Simulation summary

- HfTiO$_{4}$ in C2/m: DFT (PBEsol) V/N 12.7 Å3/atom
- theta-Al$_{2}$O$_{3}$: rigid-ion Morse (force field) V/N 8.9 Å3/atom; vs expt.: volume = 9.37 Å³/atom (diffraction)
- YbSi in Cmcm: DFT (r2SCAN) V/N 22.9 Å3/atom
- Y$_{2}$PBr$_{2}$Cl in P4/mmm: DFT (PBEsol) V/N 27.6 Å3/atom
- cubic BaTiO$_{3}$: DFT (PBEsol) V/N 12.5 Å3/atom; vs expt.: volume = 13.61 Å³/atom (diffraction)
- In$_{3}$GaSe$_{3}$S in Pm: PET-OMat-S+D3(BJ) (machine-learned potential) V/N 27.3 Å3/atom
- In$_{6}$Al$_{2}$As$_{5}$PSb$_{2}$ in Imm2: PET-MAD-S 1.6 (machine-learned potential) V/N 28.2 Å3/atom
- Bi$_{2}$SeSI$_{2}$ in Pmc2$_{1}$: DFT (PBEsol) V/N 31.0 Å3/atom